Calculated properties

At the r²SCAN+SOC level, a Pt_Mg (q = 0) center in MgTiPt6 (P4/mmm, no. 123) (32-atom simulation cell) shows a D(E) averaged from about 0.4 eV below to about 0.4 eV above EF of 0.693 states/eV per atom.

At the MS-PBEl level, ordered Ta0.25Nb0.75NiPt (Pmm2, no. 25) (remark: doubtful: it includes the strain energy of another functional's geometry) shows an E_form of -0.52 eV atom⁻¹.

At the DFT-PBEsol level, the MoNiAs(10-10) surface (P-62m, no. 189) (thickness t = 10.3 Å) shows a surface energy γ of 2.05 J/m2.

At the DFT (r2SCAN) level, a (110) film of Ir2Co2NiAl5 (about 8 Å thick ({101} on the underlying tetragonal axes), with Ag for the outermost Al) shows a D(E) averaged from about 0.2 eV below to about 0.2 eV above EF of 0.407 states/eV per atom, a spin polarisation near the Fermi level of -5.23 % and a maximum atom-resolved spin moment of 1.612 Bohr magnetons.

At the DFT (r2SCAN) level, a Sn_Pt (q = 0) center (11-fold site) in Pt5AlSn (P4/mmm, no. 123) (28-atom simulation cell) shows a mean radial displacement of the defect's first coordination shell (positive outward) of 0.003 Å and a maximum host-atom displacement Δr_max of 0.325 Å.

At the DFT-PBEsol level, Nb8Ru (I4/mmm) shows an E_form of -0.12 eV atom⁻¹.

According to r²SCAN+D3(BJ)-ATM, the ordered In0.5Al0.5P0.75As0.25(11-20) surface (P3m1, no. 156) (thickness t = 10.1 Å) (remark: doubtful: it includes the strain energy of another functional's geometry) has a surface energy γ of 0.81 J/m2.

According to hybrid DFT (HSE06), RbTlClBr (P4/mmm, no. 123) has a calculated largest eigenvalue gap in the neighborhood of the Fermi level of 3.714 eV and a calculated energy gap between occupied and unoccupied states of 3.714 eV.

According to PET-OMat-S (machine-learned potential), the L12-ordered CoPt3(111) surface (thickness t = 4.4 Å) has a surface energy γ of 1.57 J/m2.

According to DFT (r2SCAN), a neutral Au interstitial in BaMg2Au2 (I4/mmm) (25-atom cell) has a maximum host-atom displacement Δr_max of 0.661 Å.

According to hybrid DFT (HSE06), the SrCa2O3(10-10) surface (P-3m1, no. 164) (thickness t = 6.0 Å) has a CBM depth below vacuum of 1.06 eV.

At the r²SCAN0 level, Ba2SrIn3Sn3H3 (R3, no. 146) shows a calculated band gap of 1.63 eV.

According to MACE-MPA-0 (machine-learned potential), a Se_Te (q = 0) center (site 1 of 4) in ordered Mg0.125Cd0.875Se0.5Te0.5 (P3m1, no. 156) (48 atoms per supercell, pure elements as reference) has an E_f of -0.36 eV.

According to DFT (r2SCAN), RbNa2AcI6 (R3, no. 146) has a calculated largest eigenvalue gap in the neighborhood of the Fermi level of 4.494 eV and a calculated energy gap between occupied and unoccupied states of 4.494 eV.

At the hybrid DFT (HSE06) level, Co substituting for Ag (site 1 of 3) in Y3Ag4InS8 (C2/m) (1 in 8) (remark: doubtful) shows a calculated largest eigenvalue gap in the neighborhood of the Fermi level of 1.218 eV and a net μ_spin per cell of 2 Bohr magnetons.

According to DFT (r2SCAN), a Vac_Y (q = 0) center in Y2CrAgC (P4/mmm, no. 123) (30 atoms per supercell, pure elements as reference) has an E_f of 4.25 eV.

At the MACE-MPA-0 (machine-learned potential) level, the Pd3S2(10-11) surface (R32, no. 155) (thickness t = 8.7 Å) shows a surface energy γ of 0.33 J/m2.

According to hybrid DFT (HSE06), a Cd_Mg center (next to 12 Mg) in Mg7Au (Fm-3m, no. 225) (on 1 of 56 sublattice sites) has a substitutional energy of -0.51 eV.

At the DFT (LDA) level, Ca3InO (P63/mmc, no. 194) shows a D(E) averaged from about 0.2 eV below to about 0.2 eV above EF of 0.767 states/eV per atom.

At the hybrid DFT (HSE06) level, epsilon-indium monoselenide shows a calculated largest eigenvalue gap in the neighborhood of the Fermi level of 1.171 eV and a calculated energy gap between occupied and unoccupied states of 1.171 eV. In the lab, it shows a band gap of 1.31 eV (4 K, near-band-edge photoluminescence peak).

According to DFT (r2SCAN), RhCu2In (P4/mmm) has a lattice constant a of 3.793 Å and a lattice parameter c of 3.946 Å.

According to DFT (r2SCAN), a Ni_Co (q = 0) center (next to 9 Co and 3 Ni) in Co4PdNi3 (C2/m, no. 12) (32-atom simulation cell) has a mean radial displacement of the defect's first coordination shell (positive outward) of 0.001 Å and a maximum host-atom displacement Δr_max of 0.022 Å.

According to rVV10+SOC, BaSr2RhO5 (Immm) has a D(E) averaged from about 0.2 eV below to about 0.2 eV above EF of 0.485 states/eV per atom and a maximum atom-resolved spin moment of 0.000 Bohr magnetons.

At the DFT-PBEsol level, a (100) surface slab of CuBiO3 (thickness ≈ 10 Å, indices referred to the ordered cell, P substituted for the outermost Bi) shows a D(E) averaged from about 0.2 eV below to about 0.2 eV above EF of 0.520 states/eV per atom, a spin polarisation near the Fermi level of 7.06 % and a maximum atom-resolved spin moment of 0.356 Bohr magnetons.